[DFT-PBEsol] rock-salt NbC (Fm-3m): volume = 11.0 Å³/atom; vs expt.: volume = 11.16 Å³/atom (diffraction)
[DFT-HSE06] TiMo2HfO8 (P2/m), uniaxial [001] strain of +1.5%: net moment = 0.33 μB/atom
[DFT-PBE] MgCd4Te5 (Imm2), +3.6% biaxial strain in the (010) plane: lattice constant a = 4.838 Å, lattice constant b = 22.66 Å, lattice constant c = 6.827 Å, density = 4.933 g/cm³, mean distance to the nearest neighbour = 2.874 Å, shortest distance from Cd to its first shell of neighbours = 2.887 Å
[DFT-PBEsol] Cu (Fm-3m): density of states within about 0.2 eV of the Fermi level = 0.297 states/eV per atom, mean Fermi velocity = 10.96 10⁵ m/s, melting point = 1391 K; vs expt.: melting point = 1357 K (fcc, 99.95% pure)
[PET-MAD-S 1.6 (machine-learned potential)] Al2CS (R-3m): volume = 11.9 Å³/atom
[DFT-PBEsol] cubic NbN, at the lattice parameters of HfN: density of states within about 0.2 eV of the Fermi level = 0.537 states/eV per atom, mean Fermi velocity = 7.783 10⁵ m/s, shear modulus (Hill average) = 107.5 GPa, Young's modulus (Hill average) = 280.0 GPa, elastic constant C11 = 485.5 GPa, elastic constant C12 = 112.0 GPa; vs expt.: unstrained NbN (Fm-3m): shear modulus = 165 GPa (Voigt average of elastic constants measured by neutron scattering), Young's modulus = 400 GPa (sound velocity), C11 = 608 GPa (295 K, neutron scattering), C12 = 134 GPa (295 K, neutron scattering)
[DFT-PBEsol] WSeTe (P-6m2) (remark: doubtful: it includes the strain energy of another functional's geometry): energy of formation = -0.22 eV/atom
[DFT-PBE] InMg5 (P-62m), uniaxial [0001] strain of +0.75%: mean transverse strain = -0.245 %
[CHGNet 0.3.0 (machine-learned potential)] Zn2La (P6/mmm), under 4 GPa pressure (remark: doubtful: it relaxed to a cell whose proportions differ from the given one's by over 8%): volume = 21.8 Å³/atom; vs expt.: Zn2La (Imma) at ambient pressure: volume = 23.00 Å³/atom (diffraction)
[PET-OMat-S (machine-learned potential)] WTi (R-3m): energy of formation = 0.27 eV/atom
[PET-OMAD-S (machine-learned potential)] GeScSbSe4 (I-4m2): volume = 24.2 Å³/atom
[DFT-PBE] V2SiN2S2 (P-6m2), -1.6% isotropic strain within the (0001) plane: volume = 11.4 Å³/atom
[MACE-MPA-0+D3(BJ) (machine-learned potential)] t-Se, uniaxial [0001] strain of +1% (remark: doubtful: it relaxed to a cell whose proportions differ from the given one's by over 8%): energy relative to the unstrained cell = 0.268 meV/atom, uniaxial stress, positive in tension = 0.300 GPa
[DFT (LDA)] MnSiS3, 2D sheet, at the lattice parameters of ZnSiS3 (remark: doubtful): work function = 4.76 eV
[SevenNet-0 (machine-learned potential)] SnMg4SiO8 (F-43m): volume = 10.7 Å³/atom
[DFT-PBEsol] Sn3Ag2Au3Pt4 (P-3m1), under 9 GPa pressure: volume = 16.5 Å³/atom